Calculated properties

r²SCAN-L predicts that Al substituting for Mg (site 1 of 2) in Mg2La (P63/mmc) (1 in 24) (remark: doubtful: it includes the strain energy of another functional's geometry) has a substitution energy of -0.41 eV.
r²SCAN predicts that a neutral Sc monovacancy in AgAuScY (#216) (32-atom cell) has an average outward breathing displacement of the defect's nearest neighbours of 0.195 angstrom and a largest displacement of a host atom of 0.218 angstrom.
rev-vdW-DF2 gives NaCl-type sodium bromide an atomic volume of 26.1 Å3/atom. When it is measured, the volume is 26.65 Å³/atom (305 K, diffraction).
MS-PBEl predicts that Zr3Ti3GaSb2 (P-62m) has a near-Fermi-level density of states (DOS, window half-width ≈ 0.4 eV) of 0.559 states/eV per atom.
r²SCAN gives the (100) surface plane of KH2NiPO5 (#31) (11.0 Å film) a magnetization M of 0.20 μB/atom.
r²SCAN gives an Al-for-Ga substitution in GaMo3Se3 (#176) (1 in 4) a lattice constant a of 8.764 angstrom, a unit cell dimension c of 4.498 angstrom, an average bond length at the dopant site (12 nearest neighbors) of 3.407 angstrom and a change in cell volume per atom of -0.275 %.
HSE gives the (001) surface of Mg4PdBi (C2/c) (10.5 Å film) a near-Fermi-level density of states (DOS, window half-width ≈ 0.2 eV) of 0.242 states/eV per atom.
GGA-PBEsol predicts that a neutral C interstitial in TiCo2Al5 (I4/mmm) (32-atom cell) has a largest displacement of a host atom of 0.111 angstrom.
GGA-PBEsol gives the (11-20) surface plane of Ti2WSiC4 (#156) (4.8 Å film) a calculated E_gap of 0.29 eV.
GGA-PBEsol predicts that an Al-for-Co substitution (10-fold site) in Co9ThSi2 (#141) (1 in 18) has a lattice constant a of 9.629 angstrom, a unit cell dimension c of 6.214 angstrom, an average bond length at the dopant site (10 nearest neighbors) of 2.489 angstrom and a change in cell volume per atom of 1.019 %.
r²SCAN gives the (101) surface plane of SnAuNi2 (#139) (4.4 Å film) a WF of 4.65 eV.
PBEsol+U gives CmCdO2 (#123) an atomic volume of 15.0 Å3/atom.
GAM predicts that a neutral Sn-on-Sb antisite in Au5Sn2Sb2 (C2/m) (27-atom cell, from the pure elements) (remark: doubtful: it includes the strain energy of another functional's geometry) has an E_form of -0.32 eV.
PBEsol+DMFT gives Nb3Br8 (P-3m1) a largest paramagnetic-state d-shell local moment at long times of 0.255 μ_B, a maximum instantaneous local moment of a d shell of 1.637 μ_B and an effective mass enhancement of 1.272.
LDA gives a Li-for-Ag substitution (12-fold site) in Ag5Pt5Sr2 (#47) (1 in 10) a near-Fermi-level density of states (DOS, window half-width ≈ 0.4 eV) of 0.375 states/eV per atom.
SCAN+rVV10 gives a neutral Nb monovacancy (next to 4 C and 2 N) in Nb2Ti2CN3 (#99) (32-atom cell) a near-Fermi-level density of states (DOS, window half-width ≈ 0.4 eV) of 0.410 states/eV per atom.
PET-MAD-S 1.6 (machine-learned potential) gives Ca2Y4Au4ZnAgIn6 (Imm2) a formation enthalpy of -0.74 eV per atom.
r²SCAN gives a Ga-for-Al substitution (site 6 of 7) in Al7InP2As6 (#6) (1 in 14) a substitution energy of 0.38 eV.
HSE gives Nb substituting for Ru in RuAl2 (Fddd) (1 in 8) (remark: doubtful: it includes the strain energy of another functional's geometry) a substitution energy of 3.41 eV.
GGA-PBEsol predicts that a Pd-for-Cu substitution in ZnCuTi6 (#123) (1 in 4) has a near-Fermi-level density of states (DOS, window half-width ≈ 0.4 eV) of 1.359 states/eV per atom.
r²SCAN predicts that an In-for-Mg substitution in Au2YMg (#225) (1 in 8) has a lattice constant a of 6.904 angstrom, an average bond length at the dopant site (8 nearest neighbors) of 3.062 angstrom and a change in cell volume per atom of 0.379 %.
LDA predicts that Sn3TaTeS5Se2 (#6) (remark: doubtful: it includes the strain energy of another functional's geometry) has an enthalpy of mixing ΔH_mix from the Pm end members TaSn3S6Se2 and TaSn3Te6Se2 of 22.53 meV/atom.
r²SCAN+D3(BJ)-ATM predicts that Sn5AgSb4 (#139) has a formation enthalpy of 0.08 eV per atom.
GAM gives the (10-10) surface plane of In2Mg7 (#162) (9.5 Å film) a surface formation energy of 0.89 J m⁻².